Simulation summary

scandium tantalum nitride (ScTa₃N₄) (Pm-3m, no. 221) by r2SCAN meta-GGA → net spin moment 0.00 μ_B/atom
potassium magnesium nickel fluoride (K₂MgNiF₆) (P4/mmm, no. 123) by r2SCAN+U → modulus of rigidity (G) 49 GPa, Young's modulus 122 GPa
MgCoNi (Amm2) by r2SCAN meta-GGA → net spin moment 0.67 μ_B/atom
barium platinum titanium oxide (Ba₆PtTi₅O₁₈) (P3m1, no. 156) by HSE06 hybrid DFT → calculated smallest direct gap 3.79 eV, crystallographic density D_x 6.46 g/cm3, formation energy with respect to competing phases -6 meV per atom
Ca₂TiPt₇As₂P (I-4m2, no. 119) by r2SCAN meta-GGA → V/N 17.6 A^3/atom
MgZr2Ga2 (P4/mbm), (111) surface by r2SCAN meta-GGA → specific surface energy 1.84 J/m^2
Mg4In2N (I41/amd), (102) surface by r2SCAN meta-GGA → work function Φ 3.45 eV
tantalum germanide (TaGe) (Pnma, no. 62) by r2SCAN meta-GGA → crystallographic density D_x 11.88 g/cm3, formation energy with respect to competing phases 216 meV per atom, cohesive energy E_c 6.04 eV per atom, electronic DOS g(E_F) 0.61 per eV per atom
(1 2 0) Lu₇Y₈VO₁₆(O₂)₈ surface (Cm, no. 8) by r2SCAN meta-GGA → specific surface energy 0.99 J/m^2
cubic BaMoO₃ by DFT (PBEsol) → ΔH_f -2.52 eV per atom [measured: formation enthalpy -1234 kJ/mol, or -2.558 eV/atom]
SrLaO₂(O₂) (Cm, no. 8) by HSE06 hybrid DFT → calculated band gap 1.63 eV
β-gallia (C2/m, no. 12), P in an interstitial position (Pᵢ) by r2SCAN, against HSE06's band edges → donor ionization energy 0.91 eV, acceptor energy level E_A measured from the top of the valence band 3.27 eV, deepest defect level measured from the nearest band edge 1.54 eV
YUPt₆ intermetallic (P4/mmm, no. 123) by r2SCAN meta-GGA (remark: the magnetic order is undecided) → net spin moment 0.20 μ_B/atom
B2 TiCo by r2SCAN+rVV10 → highest magnetic moment on any atom 1.39 μB, magnetisation μ_0M 0.39 T, spin polarization ratio at the Fermi energy (absolute value) 66 %, energy change from FM to the most stable non-FM ordering 83 meV per magnetic atom
bismuth titanium oxide (Bi₁₂TiO₂₀) (I23, no. 197) by r2SCAN+rVV10 → bulk modulus 67 GPa
niobium gallium carbide (Nb₃GaC₂) (P6₃/mmc, no. 194) by r2SCAN meta-GGA → modulus of rigidity (G) 140 GPa, Young's modulus 346 GPa
strontium lanthanum oxide (Sr₃La₄O₉) (Cc, no. 9), (1 1 -1) surface by r2SCAN meta-GGA → specific surface energy 0.95 J/m^2
calcium indium telluride (CaIn₂Te₄) (I-4, no. 82) by r2SCAN+rVV10 → V/N 36.3 A^3/atom
barium palladium arsenide (BaPd₂As₂) (I4/mmm, no. 139), (1 1 2) surface by r2SCAN meta-GGA → work function Φ 3.55 eV
(1 1 1) L12 TiCo₃ surface (Pm-3m, no. 221) by RPBE → E_ads(O) from RPBE -0.99 eV
Sr₃Pt₂Ga intermetallic (Cmcm, no. 63), neutral Ga vacancy (V_Ga) by r2SCAN meta-GGA → net magnetic moment of the vacancy supercell relative to the pristine supercell 0.00 μB
NiSbSe (P213) by r2SCAN meta-GGA → ΔH_f -0.31 eV per atom
Ba₂Pd₅Sn₃ intermetallic (Ibam, no. 72), (1 2 1) surface by r2SCAN meta-GGA → work function Φ 2.74 eV
MgZnSi₂P₄ (I-4, no. 82) by r2SCAN+rVV10 → ΔH_f -0.44 eV per atom
Ca3Al2O6 (I4/mmm) by r2SCAN+rVV10 → crystallographic density D_x 3.58 g/cm3, formation energy with respect to competing phases 39 meV per atom, cohesive energy E_c 6.15 eV per atom [measured: Ca3Al2O6 (β, Pa-3): density 3.04 g/cm³]
Bi₂GeTe₄ (R3m, no. 160) by r2SCAN+rVV10 → ΔH_f -0.18 eV per atom [measured: Bi2GeTe4 (R-3m): formation enthalpy -149.8 kJ/mol (powder, 298 K, EMF of concentration cells)]
Ag₂GeTe₂Se (Cmc2₁, no. 36) by a search for surface states (r2SCAN+rVV10) → calculated in-gap extent of unoccupied surface states below the bulk CBM 0.00 eV, calculated extent of occupied surface states into the band gap 0.00 eV, calculated portion of the bandgap spanned by surface states 0.00 eV
tetragonal double perovskite barium holmium tantalate by HSE06 hybrid DFT (remark: 4f levels left out) → calculated smallest direct gap 5.06 eV
La₄Ir intermetallic (I4₁/amd, no. 141) by DFT (PBEsol) → V/N 32.9 A^3/atom
strontium tin arsenide (Sr₁₄Sn₃As₁₂) (R3, no. 146) by HSE06 hybrid DFT → calculated smallest direct gap 1.51 eV, calculated energy gap including spin-orbit interaction 1.46 eV
SrHgIn₃ intermetallic (I4mm, no. 107) by r2SCAN+rVV10 → V/N 27.3 A^3/atom
titanium beryllium nitride (Ti₄BeN₂) (Cmcm, no. 63) by r2SCAN meta-GGA → modulus of rigidity (G) 142 GPa, Young's modulus 343 GPa